Computed values

Fe2NVZn (#123) was studied in MACE-MPA-0 (machine-learned potential) (remark: not the ground state), where its lowest optical phonon at the zone centre (negative if imaginary) equals 87.78 cm⁻¹.
CuMgPtSb (F-43m) was studied in DFT-r2SCAN, where its density equals 9.969 g/cm³, its mean distance to the nearest neighbour equals 2.797 Å, its lattice constant a equals 6.460 Å and its mean distance from the Cu site to its 8 nearest neighbours equals 2.797 Å.
Within N12, Ni4PtZr (#216) (at p = 7.5 GPa) is found to have a volume of 12.2 Å³/atom.
Within DFT-HSE06, PbTe2 (I4/mcm) is found to have a calculated band gap of 0.00 eV.
Within HSEsol, Au5Ti (#65) (at p = 20 GPa) is found to have a density of states within about 0.2 eV of the Fermi level of 0.342 states/eV per atom, a spin polarisation near the Fermi level of 8.94 % and a largest spin moment on one atom of 0.801 μB.
AlB2-type B2Zr was studied in WC, where its volume equals 10.1 Å³/atom. Experiment gives it a volume of 10.18 Å³/atom (diffraction).
PbCdSnSe3 (P3m1) was studied in DFT-PBEsol, where its volume equals 25.6 Å³/atom.
CMoNTa (#164) was studied in DFT-PBEsol (remark: without LO-TO splitting), where its highest zone-center phonon frequency equals 691 cm-1.
Au2Ge2BiSb (Pm) (-1% uniaxial strain along [001]) was studied in DFT-PBEsol, where its lowest optical phonon at the zone centre (negative if imaginary) equals 37.80 cm⁻¹.
GaSi3W2 (#99) was studied in PET-OMat-S (machine-learned potential), where its volume equals 14.1 Å³/atom.
Within DFT-r2SCAN, AsBeNa (#194) is found to have a lattice constant a of 3.814 Å, a lattice constant c of 8.888 Å, a density of 3.171 g/cm³, a mean distance to the nearest neighbour of 2.511 Å and a mean distance from As to its 3 nearest neighbours of 2.202 Å. In experiments on it, a = 3.82, c = 8.948 Å (diffraction) and the density is 3.16 g/cm³ (Ni2In type, directly measured density).
Within DFT-PBEsol, IrMgScSn (#216) is found to have a formation energy of -0.57 eV/atom.
MnPt (#51) was studied in PBEsol+SOC, where its density of states within about 0.4 eV of the Fermi level equals 0.609 states/eV per atom, its largest spin moment on one atom equals 3.587 μB and its largest orbital moment on one atom, in size equals 0.038 μB. When MnPt (ordered) is measured, the ordered moment is 4.3 μB (for Mn, neutron diffraction).
Within DFT-HSE06, BiIn2P (#122) (remark: doubtful: it includes the strain energy of another functional's geometry) is found to have a formation energy of -0.15 eV/atom.
Within r2SCAN+rVV10, Ca3O5Pb (#215) is found to have a formation energy of -2.28 eV/atom.
Ag3Zn (#221) was studied in DFT-HSE06, where its formation energy equals -0.03 eV/atom.